{"formula": "tetragonal PbZrO3", "sg": "P4mm, no. 99", "xc": "PBEsol", "harmonic mean of the directional hole effective masses [m_e]": 0.578}
{"formula": "4H-Ge", "sg": "P63/mmc", "case": "+2% biaxial strain in the (0001) plane, other dimensions held", "xc": "PW91", "energy relative to the unstrained structure [meV per atom]": 8.286, "direction-averaged in-plane stress σ_ip (positive for tension) [GPa]": 2.701}
{"formula": "orthorhombic NbW2MoSi8", "sg": "Cmmm, no. 65", "case": "under biaxial strain of +3% in the (100) plane", "xc": "r2SCAN", "remark": "doubtful", "energy relative to the unstrained structure [meV per atom]": 39.17}
{"formula": "monoclinic CoPt2NiSi4", "sg": "Pm, no. 6", "xc": "PBEsol", "average volume per atom [Å3/atom]": 13.2}
{"formula": "MoSTe", "case": "sheet", "xc": "PBEsol", "remark": "doubtful", "ionization potential [eV]": 4.40}
{"formula": "hexagonal CuO", "sg": "P63/mmc, no. 194", "case": "under biaxial strain of +2% in the (0001) plane", "xc": "PBE+D3(BJ)", "theoretical band gap E_g [eV]": 0.00}
{"formula": "monoclinic Ni8GeSi7", "sg": "Cm, no. 8", "case": "under biaxial strain of +0.8% in the (001) plane", "xc": "r2SCAN", "remark": "doubtful", "energy relative to the unstrained structure [meV per atom]": 1.399}
{"formula": "trigonal InGaAsSb", "sg": "P3m1, no. 156", "case": "ε_biax = +1.6% in the (10-10) plane, all other strains zero", "xc": "RPBE", "DOS within ~0.2 eV of E_F [states/eV per atom]": 0.089}
{"formula": "trigonal PtAg5", "sg": "P-3m1, no. 164", "xc": "EAM (force field)", "G_H [GPa]": 36.83, "polycrystalline Young's modulus (Hill) [GPa]": 100.1, "second-order elastic constant C11 [GPa]": 196.7, "second-order elastic constant C12 [GPa]": 102.9, "second-order elastic constant C13 [GPa]": 78.49, "second-order elastic constant C33 [GPa]": 163.6}
{"formula": "InSbSeTe2", "case": "atomically thin sheet, at the lattice parameters of BiSbSeTe2", "xc": "HSE06", "theoretical lowest direct band-gap energy E_dir [eV]": 0.491}
{"formula": "zinc-blende GaN", "sg": "F-43m", "case": "+2% biaxial strain in the (110) plane", "xc": "Stillinger-Weber (force field)", "energy relative to the unstrained structure [meV per atom]": 11.07, "direction-averaged in-plane stress σ_ip (positive for tension) [GPa]": 7.615}
{"formula": "tetragonal YHF2", "sg": "P4/mmm, no. 123", "xc": "LDA", "ε(0)": 7.5}
{"formula": "tetragonal Ti2Ru3Al3", "sg": "P-4m2, no. 115", "case": "under biaxial strain of +0.8% in the (100) plane", "xc": "PBE", "unit cell dimension c [Å]": 8.221, "volumetric mass density [g/cm³]": 6.782, "mean nearest-neighbour distance [Å]": 2.662, "shortest Ti–neighbor distance in the first coordination shell [Å]": 2.645, "distance from titanium to the furthest atom in its first coordination sphere [Å]": 2.954, "relative change in the (100) interplanar spacing [%]": -1.186}
{"formula": "rhombohedral MgSiN2", "sg": "R-3m, no. 166", "xc": "PBEsol", "lowest optical phonon frequency at Γ (imaginary shown as negative) [cm-1]": 281.8, "mean electronic dielectric constant ε_∞": 5.207}
{"formula": "TaNb2CN2", "sg": "P3m1", "xc": "MACE-MPA-0 (machine-learned potential)", "lowest optical phonon frequency at Γ (imaginary shown as negative) [cm-1]": 111.8}
{"formula": "hexagonal SiC", "sg": "P-6m2, no. 187", "measured": "SiC (24-layer polytype, R3m): volume 10.37 Å³/atom (diffraction)", "xc": "LDA", "average volume per atom [Å3/atom]": 8.9}
{"formula": "monoclinic WMoS2Se2", "sg": "Pm, no. 6", "case": "under biaxial strain of -4.5% in the (001) plane", "measured": "WMoS2Se2 (alloy, P63/mmc): optical gap 1.74 eV (nanostructure, UV-Vis absorbance)", "xc": "LDA", "theoretical band gap E_g [eV]": 0.85}
{"formula": "orthorhombic SnTiO2Te", "sg": "Pmm2, no. 25", "xc": "HSE06", "theoretical band gap E_g [eV]": 0.00}
{"formula": "cubic perovskite SrZrO3", "xc": "PBE0@PBE", "theoretical band gap E_g [eV]": 5.94}
{"formula": "rhombohedral CdNiFe4O8", "sg": "R3m, no. 160", "xc": "PBE+U", "ΔE_f [eV atom⁻¹]": -1.58}
{"formula": "GaSe", "case": "sheet", "xc": "PBE+D3", "remark": "without LO-TO splitting", "top zone-centre optical mode [cm-1]": 308}
{"formula": "PtS2", "sg": "P63mc", "measured": "PtS2 (P-3m1): band gap 0.95 eV (layer-type structure)", "xc": "PBE+D3(BJ)", "remark": "doubtful", "theoretical band gap E_g [eV]": 0.65}
{"formula": "WSSe", "case": "atomically thin sheet", "xc": "LDA", "remark": "doubtful", "ionization potential [eV]": 6.03}
{"formula": "rhombohedral TiHf3C3N", "sg": "R3m, no. 160", "case": "under biaxial strain of -1% in the (0001) plane", "xc": "SevenNet-0 (machine-learned potential)", "energy relative to the unstrained structure [meV per atom]": 3.324, "direction-averaged in-plane stress σ_ip (positive for tension) [GPa]": -4.554}
{"formula": "monoclinic NiBi2SnO6", "sg": "Cm, no. 8", "xc": "PBE", "remark": "not the ground state", "average volume per atom [Å3/atom]": 14.3}
{"formula": "trigonal InGa3Se4", "sg": "P3m1, no. 156", "xc": "PBE+D3", "average volume per atom [Å3/atom]": 26.3}
{"formula": "VSnSe3S", "case": "atomically thin sheet, both in-plane lattice constants changed by -1.6%", "xc": "RPBE", "remark": "doubtful", "work function φ [eV]": 5.26}
{"formula": "ZnSnAs2", "sg": "R3m", "measured": "ZnSnAs2 (I-42d): band gap 0.7 eV (polycrystal, thermal gap from Arrhenius slope of high-temperature conductivity)", "xc": "r2SCAN", "theoretical band gap E_g [eV]": 0.00}
{"formula": "rhombohedral Sr2N", "sg": "R-3m, no. 166", "xc": "r2SCAN", "DOS within ~0.2 eV of E_F [states/eV per atom]": 0.289, "average electron speed at the Fermi level [10⁵ m/s]": 5.166}
{"formula": "Pt", "sg": "Fm-3m", "measured": "shear modulus 62 GPa, Young's modulus 165 GPa (fcc, 298 K, annealed), C11 347 GPa (cubic, single crystal, 298 K), C12 251 GPa (cubic, single crystal, 298 K)", "xc": "LDA", "DOS within ~0.2 eV of E_F [states/eV per atom]": 1.733, "average electron speed at the Fermi level [10⁵ m/s]": 4.460, "G_H [GPa]": 65.28, "polycrystalline Young's modulus (Hill) [GPa]": 183.1, "second-order elastic constant C11 [GPa]": 364.8, "second-order elastic constant C12 [GPa]": 284.8}
{"formula": "trigonal GeSc4Te7", "sg": "P-3m1, no. 164", "xc": "rev-vdW-DF2", "volumetric mass density [g/cm³]": 5.435, "mean nearest-neighbour distance [Å]": 2.888, "cell length a [Å]": 4.129, "average distance from the Sc site to its 6 nearest neighbors [Å]": 2.942}
{"formula": "SnSiC2", "sg": "P3m1", "xc": "PET-MAD-S 1.6+D3(BJ) (machine-learned potential)", "remark": "without LO-TO splitting", "top zone-centre optical mode [cm-1]": 903}